NiAu4Ag [P4/mmm], (101) facet, 11.1 Å film | r2SCAN+rVV10 | mean density of states in a window of roughly ±0.2 eV centred on EF 0.628 states/eV per atom
antiperovskite Co4N, P_N center, 1 in 8 | r2SCAN | unit-cell edge length a 3.729 Å | average of the 6 shortest interatomic distances from the doping site 2.137 Å | ΔV/V (per-atom volumes) 1.925 %
Au5Zn2Al2 [C2/m] | PET-OMat-S (machine-learned potential) | atomic volume 17 Å³ per atom
ZrTiFe2Ir2Al2 [P-4m2] | HSE06 | theoretical max. energy gap near EF 1.620 eV | theoretical gap between the highest occupied and lowest unoccupied levels 1.620 eV
HfAu4Ga [Cmmm] | PBEsol | formation energy -0.4 eV/atom
MgCd5STe5 [P3m1], neutral S_Te center (site 3 of 5), 36-atom cell | M06-HF | theoretical max. energy gap near EF 6.222 eV | theoretical gap between the highest occupied and lowest unoccupied levels 6.222 eV
fergusonite LaNbO4, Sb_Nb center, 1 in 4 | r2SCAN (remark: doubtful: the cell's symmetry or starting geometry may have kept it from a lower structure) | theoretical max. energy gap near EF 4.233 eV | theoretical gap between the highest occupied and lowest unoccupied levels 4.233 eV [observed: undoped LaNbO4 (monoclinic fergusonite, C2/c): band gap 4.35 eV (powder, UV-vis diffuse reflectance)]
Ru5Ir4 [I4/mmm], (100) facet, 16.1 Å film | HSE06 | mean density of states in a window of roughly ±0.2 eV centred on EF 0.841 states/eV per atom
Cr3W4CN6 [P3m1] | PET-OMat-S (machine-learned potential) | stiffness matrix element C11 527.1 GPa | stiffness matrix element C12 150.4 GPa | stiffness matrix element C13 123.3 GPa | stiffness matrix element C33 657.5 GPa | stiffness matrix element C44 -62.61 GPa
Pt4Zn2SiGe [Pm] | r2SCAN | mean density of states in a window of roughly ±0.4 eV centred on EF 0.293 states/eV per atom | mixing energy relative to Pt2ZnSi and Pt2ZnGe in the P21/m structure 11.01 meV atom⁻¹
BaAu2GeTe4 [I222], (010) facet, 11.9 Å film | optPBE-vdW (remark: doubtful: it includes the strain energy of another functional's geometry) | surface energy 0.2 J/m²
Ga5BAs6 [P1], Al_B center, 1 in 4 | r2SCAN0 | theoretical max. energy gap near EF 2.190 eV | theoretical gap between the highest occupied and lowest unoccupied levels 2.190 eV